Calculated properties

Ti3AlC2 (P63/mmc); DFT-LDA; cell parameter a 3.028 angstrom; unit-cell parameter c 18.338 angstrom [experiment: a = 3.078, c = 18.579 Å (312 MAX phase, polycrystal, XRD Rietveld refinement)]
barium manganese fluoride (BaMnF₄) (Cmc2₁, no. 36); DFT (PBE); cell parameter a 4.264 angstrom; lattice parameter b 15.413 angstrom; unit-cell parameter c 6.054 angstrom [experiment: a = 4.22, b = 15.1, c = 6 Å (255 K, diffraction, on the paper's own axes)]
Na2ZnSn2S6 (Fdd2); BLYP; cell parameter a 13.401 angstrom; lattice parameter b 24.831 angstrom; unit-cell parameter c 7.542 angstrom [experiment: a = 12.951, b = 23.58, c = 7.285 Å (293 K, diffraction, on the paper's own axes)]
gadolinium iron oxide (GdFeO₃) (Pnma, no. 62); PBE+U; cell parameter a 5.671 angstrom; lattice parameter b 7.757 angstrom; unit-cell parameter c 5.385 angstrom [experiment: a = 5.346, b = 5.6, c = 7.662 Å (orthorhombic perovskite, 293 K, Pbnm setting, powder XRD, on the paper's own axes)]